In5NAs4 (space group I4/mmm) by PET-OMat-S (machine-learned potential) (remark: without LO-TO splitting) -> highest zone-center phonon frequency 508 cm-1
tetragonal Nb7Cr (space group No. 139) by DFT-PBEsol -> bulk modulus 187 GPa
MnCu2Sn (space group I4/mmm) by DFT-PBEsol (remark: not the ground state) -> volume 14.3 Å³/atom; vs experiment: MnCu2Sn (Fm-3m): volume = 14.72 Å³/atom (diffraction)
tetragonal Mg4MnSe4Te (space group No. 82) by DFT (LDA) -> largest spin moment on one atom 4.153 μB, magnetocrystalline anisotropy (positive for an easy axis) -0.001 meV/atom, magnetocrystalline anisotropy per volume (positive for an easy axis) -0.005 MJ/m³, orbital moment of the most magnetic element 0.022 μB